sX-LDA predicts that the (010) surface plane of Cs2NH5 [Cm] (10.9 Å slab) has a computed energy band gap of 2.8 eV.

DFT-r2SCAN gives the (110) surface plane of Au3Ag2Sn2 [C2/m] (7.6 Å slab) (remark: doubtful: it includes the strain energy of another functional's geometry) an E_surf of 0.5 J m⁻².

DFT-PBEsol gives neutral As_i in ordered AlP0.875As0.125 [Pm] (supercell size: 32 atoms) a computed occupied-unoccupied gap of 0.000 eV.

DFT-PBEsol gives the (001) surface plane of Ru5AuGa6 [Immm] (19.1 Å slab) a vacuum work function of 4.9 eV.

DFT-PBEsol gives a neutral Ga-on-Al antisite (10-fold site) in Ca2Ga2Al5 [P4/mmm] (36-atom cell) a N(E) within ~0.4 eV of E_F of 0.332 states/eV per atom.

PBEsol+DMFT predicts that Sb substituting for Ni (site 1 of 2) in SrNi4O8 [R-3m] (1 in 8) has a maximum PM-phase persistent d-shell moment of 1.707 μ_B and a largest instantaneous d-shell moment m_inst of 1.796 μ_B.

DFT-r2SCAN predicts that neutral In_i in In3Ga3AsSb5 [Cm] (supercell size: 36 atoms) has a maximum host-atom displacement of 0.280 Å.

WC predicts that the (101) surface of VNi [P4/nmm] (10.3 Å film) has a N(E) within ~0.2 eV of E_F of 1.165 states/eV per atom.

DFT-r2SCAN gives O_F (site 1 of 3) in CaTiF5 [C2/c] (1/20 substitution) a cell length a of 9.060 Å, a b-axis length of 6.548 Å, a c-axis lattice parameter of 7.629 Å, an average bond length at the dopant site (2 nearest neighbors) of 1.821 Å and a change in average atomic volume of -1.586 %.

DFT-PBEsol gives Co substituting for Ni in Y2IrNi [P4/mmm] (1 in 8) a cell length a of 4.765 Å, a c-axis lattice parameter of 3.348 Å, an average bond length at the dopant site (8 nearest neighbors) of 2.897 Å and a change in average atomic volume of -0.215 %.

r²SCAN-L gives La2Sb [P4/nmm] (remark: doubtful: it includes the strain energy of another functional's geometry) a formation energy of -1.0 eV per atom. Experiment gives La2Sb (I4/mmm) a formation enthalpy of -293.8 kJ/mol (300 K, direct-reaction isoperibol calorimetry).

SevenNet-0 (machine-learned potential) predicts that Sr2YS3 [P-3m1] has an atomic volume of 25 Å³/atom.

BLYP gives Nb4Mo3Ir [Pmmm] a N(E) within ~0.4 eV of E_F of 0.649 states/eV per atom.

DFT-r2SCAN gives the (110) surface plane of Co2PtNi2Al5 [P4/mmm] (4.0 Å slab) a vacuum work function of 4.9 eV.

B1WC predicts that neutral P_Al (site 1 of 6) in Al6P3AsSb2 [P3m1] (supercell size: 48 atoms) has a computed max. energy gap near E_F of 0.782 eV and a computed occupied-unoccupied gap of 0.782 eV.

r²SCAN+D3(BJ) predicts that neutral V_Ag (2-fold site) in Ag3SbF12 [P-1] (supercell size: 32 atoms) has a net spin magnetization integrated over the cell of 1 μ_B and a largest on-site spin moment of 0.573 μ_B.